Calculated properties

* SnTaNbO6 in Cm, neutral O vacancy (site 6 of 6), 27-atom cell, from the pure elements: hybrid DFT (HSE06) ΔE_f 5.00 eV
* CdHgZn₃Te₅ in P1, neutral missing Zn atom (VZn) (site 1 of 3), 30 atoms per supercell, pure elements as reference: SevenNet-l3i5 (machine-learned potential) ΔE_f 1.37 eV
* Ir₂CuO₆(100) slab in P4₂/mnm, d_slab = 8.9 Å: hybrid DFT (HSE06) (remark: doubtful: it includes the strain energy of another functional's geometry) surface energy 1.46 J m-2
* Y3Cu2In3 in P-62m, (10-10) surface, 12.9 Å film: DFT (LDA) (remark: doubtful: it includes the strain energy of another functional's geometry) surface energy 1.54 J m-2
* Pd2In3 in P4/mbm: DFT (r2SCAN) a 7.314 angstrom, lattice parameter c 3.617 angstrom, density 9.565 g/cm3, nearest-neighbor distance averaged over all atoms 2.764 angstrom, minimum distance between any two atoms 2.754 angstrom
* Pt₂AuCu in P6₃/mmc, Zn dopant on a Cu site (ZnCu), doped with 12.5% zinc: SG4 D(E) averaged from about 0.4 eV below to about 0.4 eV above E_F 0.589 states/eV per atom
* Sr₄Pt₂Cu₆PbAs₇ in Cm, middle dopant–dopant configuration: r2SCAN+rVV10 D(E) averaged from about 0.4 eV below to about 0.4 eV above E_F 0.347 states/eV per atom
* Sr3Cu2AgZn3 in P-62c: BEEF-vdW calculated E_gap 0.00 eV
* CoPt₃Cu₃ in R3m: DFT (r2SCAN) lowest zone-centre optic mode frequency (negative when imaginary) 30.11 cm⁻¹
* MgScPdNi in F4̄3m, neutral Sc antisite on the Mg site (ScMg), 32 atoms per supercell, pure elements as reference: MACE-MPA-0 (machine-learned potential) ΔE_f -0.45 eV
* Hf₆ZnSn₂(101̄0) slab in P6̄2m, d_slab = 13.2 Å: DFT (r2SCAN) surface energy 1.93 J m-2
* Rh2AuIn in P4/mmm: DFT (LDA) (remark: doubtful: it includes the strain energy of another functional's geometry) ΔE_f -0.12 eV atom⁻¹
* RbKS in Pnma: hybrid DFT (HSE06) calculated lowest direct bandgap 3.235 eV
* ErPd₂Si₂ in I4/mmm, Ca dopant on an Er site (CaEr), substituted fraction x = 1/5: DFT-PBEsol substitution energy E_sub 0.41 eV
* InS in Pnnm, Mn substituting for In, 1 in 16: hybrid DFT (HSE06) calculated largest energy gap near the Fermi level 1.076 eV, calculated gap between the highest occupied and lowest unoccupied levels 0.703 eV, M_tot per cell 4 Bohr magnetons, highest spin magnetic moment among all atomic sites 4.271 Bohr magnetons [experiment: undoped InS (Pnnm): band gap = 1.9 eV (single crystal, 300 K, optical measurements)]
* CuIrPt₂Ni₄Al₈ in C2/m: DFT (r2SCAN) density 8.852 g/cm3, nearest-neighbor distance averaged over all atoms 2.516 angstrom, a 13.87 angstrom, length of lattice vector b 4.174 angstrom, lattice parameter c 7.220 angstrom, conventional-cell β 100.0 deg